First-principles data

Q: What does HSE06 give for LuVO3 in Pm-3m (remark: doubtful)?
A: The largest spin moment on one atom is 1.366 μB.
Measurements on LuVO3 (distorted perovskite, Pnma) find an ordered moment of 1.18 μB (for V, 4.2 K, neutron diffraction).

Q: What does r2SCAN give for MnZrO3 in R-3?
A: The largest spin moment on one atom is 4.513 μB.

Task: estimate the PBE+U result for K3MnTi7O17 in Cm.
Answer: largest spin moment on one atom 3.830 μB

Task: estimate the PBE+U result for AgCuCrO3 in Pnna.
Answer: largest spin moment on one atom 2.950 μB

Task: estimate the PBE result for Mg3Mn3Al7 in P6_3/mmc.
Answer: largest spin moment on one atom 1.870 μB

Task: estimate the r2SCAN result for lead nickel tungstate (Pb2NiWO6) in Fm-3m (-1% strain applied along the [001] axis).
Answer: largest spin moment on one atom 1.699 μB, energy relative to the unstrained cell 0.716 meV/atom and uniaxial stress, positive in tension -1.687 GPa

Task: estimate the mBJ result for rutile manganese(II) fluoride.
Answer: largest spin moment on one atom 5.800 μB
Measurements on it find an ordered moment of 5.04 μB (for Mn, the spin part alone, by magnetic x-ray diffraction).

Q: What does AM05 give for perovskite yttrium chromite (AFM stacking of FM (010) layers)?
A: The largest spin moment on one atom is 2.606 μB.
In experiments on YCrO3 (Pnma), the ordered moment is 2.96 μB (for Cr, 4.2 K).

Task: estimate the PBE+U result for Na7Co3V2O12 in C2.
Answer: largest spin moment on one atom 2.700 μB

Q: What does PBE+U give for Sr5Mn5O14 in P-3m1?
A: The largest spin moment on one atom is 3.500 μB.

Task: estimate the PBE result for SrAsFeReO6 in R3.
Answer: largest spin moment on one atom 3.500 μB

Q: What does PBE+U give for LiFeC2O6 in R32 (-1.5% strain applied along the [0001] axis)?
A: The largest spin moment on one atom is 4.219 μB.

Q: What does PBE+U give for GdNi9As5 in P63/mmc?
A: The largest spin moment on one atom is 6.940 μB.

Q: What does PBE+D3 give for PrBiTe2Cl2 in P4mm (-0.5% strain applied along the [110] axis)?
A: The largest spin moment on one atom is 2.174 μB.

Task: estimate the rSCAN result for PdNiAg2 in Pmmm (ferromagnetically ordered).
Answer: largest spin moment on one atom 0.595 μB

Q: What does PBE+U give for CuNiMnO4 in Cmcm?
A: The largest spin moment on one atom is 3.150 μB.